First-principles data

## Ca2Rh3O7 (space group C2/m), double counting: following, kelvin: 600
PBEsol+DMFT at 600 K, paramagnetic results
paramagnetic DMFT band gap: 0.2 eV
largest long-lived local moment along one axis in paramagnetic DMFT: 0.8 μ_B
largest equal-time local moment along one axis in DMFT: 1.40 μ_B

## CaFeO2Cl (space group #12)
GGA-PBE results
D_calc: 3.28 g/cm3
energy above the lowest-energy combination of other phases: -14 meV atom⁻¹
cohesive energy E_c: 4.90 eV atom⁻¹

## BeAl2S4 (space group #62)
r²SCANh results
formation energy per atom: -1.24 eV atom⁻¹

## LaWN3 (space group C2/m)
HSE results
calculated E_g^dir: 2.82 eV
measured: LaWN3 (R3c): smallest direct gap 2.2 eV (powder)

## AlCrVO7 (space group #2)
r²SCAN results
net magnetization: 0.00 μ_B/atom

## ordered Ba1.5Ca0.5SiO4 (space group #164)
HSE results
calculated E_g^dir: 6.48 eV

## LiTmS2 (space group #166)
HSE results
remark: 4f levels left out
calculated E_g^dir: 4.14 eV

## SrGaGeH (space group #156)
r²SCANh results
formation energy per atom: -0.60 eV atom⁻¹

## Cu2NiO3 (space group #59)
r²SCAN results
D_calc: 6.63 g/cm3
cohesive energy E_c: 4.35 eV atom⁻¹

## ordered Ba0.5Sr0.5I2 (space group #141)
r²SCAN+rVV10 results
formation energy per atom: -1.97 eV atom⁻¹

## Gd6PdGa3 (space group #71)
r²SCAN results
net magnetization: 4.76 μ_B/atom

## CaFeO(PO4) (space group #14)
r²SCAN results
D_calc: 2.91 g/cm3
energy above the lowest-energy combination of other phases: 38 meV atom⁻¹
cohesive energy E_c: 5.60 eV atom⁻¹